* rhombohedral MgLa₂ZrO₆ (R3̄): B3LYP frequency of the lowest Γ-point optical mode (negative values denote imaginary frequencies) -49.27 1/cm
* orthorhombic GaAl₂N₃ (Imm2), at 20 GPa: r2SCAN frequency of the lowest Γ-point optical mode (negative values denote imaginary frequencies) 219.6 1/cm, average high-frequency dielectric constant 4.447, zero-frequency electronic refractive index (directional average) 2.109; vs lab value: GaAl2N3 (alloy, P63mc): refractive index = 2.211 (film, along c, prism coupling at 632.8 nm)
* cubic SrAgRhH₆ (F4̄3m): PBEsol frequency of the lowest Γ-point optical mode (negative values denote imaginary frequencies) -183.1 1/cm, average high-frequency dielectric constant 5.603, zero-frequency electronic refractive index (directional average) 2.367, birefringence (ne − no) 0.000
* rhombohedral phosphorus (R3̄m), at 6 GPa: r2SCAN+D3(BJ) frequency of the lowest Γ-point optical mode (negative values denote imaginary frequencies) 66.75 1/cm
* orthorhombic Ge₃N₂O₃ (Cmcm): Hartree-Fock+SOC (remark: doubtful: it relaxed to a cell whose proportions differ from the given one's by over 8%) frequency of the lowest Γ-point optical mode (negative values denote imaginary frequencies) 98.05 1/cm
* trigonal SrSnV₂O₈ (P3̄m1), -4.5% biaxial strain in the (11-20) plane, other dimensions held: PBEsol frequency of the lowest Γ-point optical mode (negative values denote imaginary frequencies) -101.3 1/cm, average high-frequency dielectric constant 3.834, zero-frequency electronic refractive index (directional average) 1.958
* MoP (P-6m2), +1% biaxial strain in the (11-20) plane: HSE06 frequency of the lowest Γ-point optical mode (negative values denote imaginary frequencies) 408.2 1/cm
* tetragonal K₂CaCdSb₂ (P4̄m2): AM05 frequency of the lowest Γ-point optical mode (negative values denote imaginary frequencies) 70.28 1/cm
* hexagonal close-packed nickel: HISS frequency of the lowest Γ-point optical mode (negative values denote imaginary frequencies) 135.6 1/cm
* tetragonal MgLaGe₂ (P4/mmm): MACE-MPA-0 (machine-learned potential) frequency of the lowest Γ-point optical mode (negative values denote imaginary frequencies) 45.40 1/cm
* Tl2Ga2AlAs5 (R3m): r2SCAN frequency of the lowest Γ-point optical mode (negative values denote imaginary frequencies) 25.96 1/cm
* cubic Sr₃InO (Pm3̄m): LDA frequency of the lowest Γ-point optical mode (negative values denote imaginary frequencies) 83.63 1/cm
* Nb2RuMo (Pmmm): vdW-DF2 frequency of the lowest Γ-point optical mode (negative values denote imaginary frequencies) 87.80 1/cm
* monoclinic HgCd₂STe₂ (C2): PET-OMat-S (machine-learned potential) frequency of the lowest Γ-point optical mode (negative values denote imaginary frequencies) 28.36 1/cm
* monoclinic LuH₂Se₂Cl (P2₁/m): HSE06 frequency of the lowest Γ-point optical mode (negative values denote imaginary frequencies) 51.89 1/cm
* Ag2MgSnCl6 (R3): r2SCAN frequency of the lowest Γ-point optical mode (negative values denote imaginary frequencies) 37.13 1/cm, average high-frequency dielectric constant 3.847, zero-frequency electronic refractive index (directional average) 1.961, birefringence (ne − no) -0.028
* tetragonal Mg₄CuSi (I422): PBEsol frequency of the lowest Γ-point optical mode (negative values denote imaginary frequencies) 130.7 1/cm, basal-plane resistivity due to electron-phonon scattering at 300 K 12.69 μΩ cm, ρph(300 K) along c 10.23 μΩ cm, λe-ph 0.337, mean free path of electrons at 300 K 12.33 nm
* Rb2YScS4 (P-3m1): PET-MAD-S 1.6 (machine-learned potential) frequency of the lowest Γ-point optical mode (negative values denote imaginary frequencies) 49.69 1/cm
* orthorhombic Ti₃Fe (Immm): MACE-MPA-0 (machine-learned potential) frequency of the lowest Γ-point optical mode (negative values denote imaginary frequencies) 128.6 1/cm
* zinc-blende indium(III) phosphide, +3.6% shear strain between [001] and [110]: PBEsol frequency of the lowest Γ-point optical mode (negative values denote imaginary frequencies) 291.8 1/cm
* hexagonal titanium monoselenide (P6₃/mmc), +1% uniaxial strain along [0001], other dimensions held: PBEsol frequency of the lowest Γ-point optical mode (negative values denote imaginary frequencies) 171.5 1/cm
* orthorhombic SnGe₄Pb (Imm2), at 3 GPa: r2SCAN frequency of the lowest Γ-point optical mode (negative values denote imaginary frequencies) 15.09 1/cm
* rhombohedral Cd₄HgSe₅ (R3m), at 2 GPa: HSE06 frequency of the lowest Γ-point optical mode (negative values denote imaginary frequencies) 20.26 1/cm
* orthorhombic molybdenum triselenide (Imma): HISS frequency of the lowest Γ-point optical mode (negative values denote imaginary frequencies) -49.13 1/cm
* trigonal Nb₃Al₃Si₂C₄ (P3̄m1): HSE06 frequency of the lowest Γ-point optical mode (negative values denote imaginary frequencies) 31.62 1/cm
* rhombohedral InGaPSb (R3m): PET-OMat-S (machine-learned potential) frequency of the lowest Γ-point optical mode (negative values denote imaginary frequencies) 32.03 1/cm
* orthorhombic chromium monoboride, +2.25% shear strain between [001] and [010]: LDA frequency of the lowest Γ-point optical mode (negative values denote imaginary frequencies) 290.8 1/cm
* ZrGe3Si2N8 (R-3m): PET-OMat-S (machine-learned potential) frequency of the lowest Γ-point optical mode (negative values denote imaginary frequencies) 82.50 1/cm, directionally averaged lattice thermal conductivity κL at 300 K 4.781 W/mK, 300 K lattice thermal conductivity (LTC) transverse to the c axis 3.726 W/mK, κL along the c axis at 300 K 6.892 W/mK, average κL at 300 K (isotopically pure) 4.869 W/mK
* RuWCN (I41md): HSE06 frequency of the lowest Γ-point optical mode (negative values denote imaginary frequencies) -291.5 1/cm
* orthorhombic Li₂MgBr₄ (Cmmm), +1.5% shear strain between [100] and [001]: rVV10 frequency of the lowest Γ-point optical mode (negative values denote imaginary frequencies) 68.34 1/cm
* cubic TiAgCuSn (F4̄3m): optB88-vdW frequency of the lowest Γ-point optical mode (negative values denote imaginary frequencies) 118.8 1/cm
* cubic MgCu₄Tl (F4̄3m): HSE06 frequency of the lowest Γ-point optical mode (negative values denote imaginary frequencies) 81.35 1/cm